Calculated properties

Compound & Symmetry & Functional & Volume [Å³ per atom] & observed \\
\hline
β-Zr & Im-3m & EAM (force field) & 23 & volume 23.72 Å³/atom (diffraction) \\